| Crystal | Space group | Case | Functional | Remark | Maximum local spin moment [μB] | experimental value |
|---|---|---|---|---|---|---|
| CdCl2-type nickel chloride | R-3m, no. 166 | at 3 gigapascals | PBE+D3(BJ) | - | 1.430 | NiCl2 (R-3m) at ambient pressure: ordered moment = 2.11 μB (for Ni) |
| nickel phosphorus trisulfide | C2/m, no. 12 | - | DFT-r2SCAN | not the ground state | 1.365 | ordered moment = 1.05 μB (monoclinic layered honeycomb, for Ni, quoted from earlier experiment) |
| HfVO4 | P-4m2 | at 3 GPa | DFT-PBEsol | - | 0.857 | - |
| cubic double perovskite strontium nickel molybdate | - | at 4.5 gigapascals | r²SCAN+rVV10 | - | 1.670 | Sr2NiMoO6 (I4/m) at ambient pressure: ordered moment = 1.88 μB (for Ni, 20 K, neutron powder diffraction) |
| V2Sb2Ga2O9 | Pbam, no. 55 | - | DFT-r2SCAN | - | 1.780 | - |
| MgMn5S3Se3 | P3m1 | - | DFT-PBE | - | 4.226 | - |
| SbVO3F | P21/c, no. 14 | - | PBE+U | - | 1.070 | - |
| HfMnO3 | R-3, no. 148 | - | DFT-PBE | - | 4.443 | - |